Calculated properties

Cs₂Li₆HfTe₆ (space group R3̄) by r2SCAN+rVV10 -> computed band gap 2.12 eV
La₂Pd₃Ge₅ (space group Ibam) by DFT-r2SCAN -> bulk modulus 106 GPa
La₃Bi₂Ni₂O₄ (space group I4/mmm) by r2SCAN+rVV10 -> volume 19.1 Å³/atom
Tl3(SeO4)2 (space group R-3m) by r2SCAN+rVV10 -> exfoliation energy 28.4 meV/Å², exfoliation energy without the dispersion term 12.8 meV/Å²
CaAcRu₂Ge₂ (space group Pmma), (001) facet by DFT-r2SCAN -> surface energy 0.38 J/m2
Ba₂AcAlO₅ (space group I4/mcm), (101) facet by DFT-r2SCAN -> ionization potential 4.45 eV
Ag₂ZnSnTe₂S₂ (space group Fmm2), neutral vacant silver site, Ag-rich by r2SCAN+rVV10 -> formation energy 0.05 eV
CaFe₃Co₂ (space group P6/mmm) by DFT-r2SCAN -> density 6.10 g/cm³, energy above competing phases 241 meV/atom, cohesive energy 4.17 eV/atom, states at Fermi level 0.50 per eV per atom
CdZn3In2Al2As4S4 (space group P1) by DFT (LDA) -> computed band gap 1.19 eV
Bi₂HgO₂S₂ (space group P4̄m2) by DFT-r2SCAN -> volume 19.5 Å³/atom
Ba₃Cu₄ (space group R3̄m) by rev-vdW-DF2 -> magnetic moment 0.00 μB/atom
KBa₆TaSi₆F₄₂ (space group R3̄) by DFT-HSE06 -> computed band gap 6.96 eV
MnAlGe (space group P4mm), (101) surface by DFT-r2SCAN -> surface energy 1.19 J/m2
C15 CaNi2 (space group Fd-3m) by DFT-r2SCAN -> shear modulus 45 GPa, Young's modulus 117 GPa
Mg₂SnS₄ (space group Pnma) by DFT-r2SCAN -> bulk modulus 55 GPa
ZnBeGe₂N₄ (space group I4̄) by B3LYP -> volume 10.5 Å³/atom
CrNbMo₂O₁₀ (space group P2₁/m) by r2SCAN+U -> volume 12.7 Å³/atom
cubic SrTiO3 (space group Pm-3m), (211) surface by DFT-r2SCAN -> ionization potential 6.66 eV [lab value: SrTiO3 (cubic perovskite, Pm-3m): ionisation energy 7.5 eV ((001) face, photoelectron spectroscopy)]
BaLa2O2N (space group P-3m1), (01-11) surface by r2SCAN+rVV10 -> work function 2.46 eV
Ti3O (space group Pmma), (201) surface by DFT-r2SCAN -> surface energy 2.38 J/m2
I-Cu₂WS₄ by DFT-r2SCAN -> computed band gap 1.73 eV [lab value: band gap 2.1 eV (powder, diffuse reflectance)]
ZnScGaO₄ (space group P2/m) by HSE06 with spin-orbit coupling where it matters, at 300 K -> density-of-states mass of the electrons in HSE06 0.37 mₑ
NiIn₈Te₆ (space group Fm3̄m) by DFT-r2SCAN -> magnetic moment 0.00 μB/atom
Na4NiGe4O6 (space group F-43m) by DFT-r2SCAN -> density 3.80 g/cm³, energy above competing phases 153 meV/atom, cohesive energy 4.21 eV/atom
Ti₃Zn₂O (space group P4₁32) by DFT-r2SCAN -> formation energy -1.15 eV/atom
Ti₃B₄Bi₂ (space group Immm) by r2SCAN+rVV10 -> shear modulus 47 GPa, Young's modulus 118 GPa
LiGaAl2O2N2 (space group Pmc21) by DFT-HSE06 -> computed band gap 4.86 eV
rock-salt CaO (space group Fm3̄m) by DFT-r2SCAN -> hole self-trapping energy 0.18 eV, depth of the self-trapped hole's level 1.09 eV, depth of the level of a hole self-trapped on O 1.09 eV
La₁₅TcO₁₆Se₄S₈ (space group Pmm2) by DFT-r2SCAN -> density 5.57 g/cm³, energy above competing phases 67 meV/atom, cohesive energy 6.26 eV/atom
KZr₃O₂N₂ (space group P6₃mc) by DFT-r2SCAN -> magnetic moment 0.00 μB/atom
Zr₈Ge₂C₇ (space group P3̄m1) by DFT-r2SCAN -> formation energy -0.88 eV/atom
In7P5Te3 (space group R3m), (10-14) surface by r2SCAN+rVV10 -> surface energy 0.65 J/m2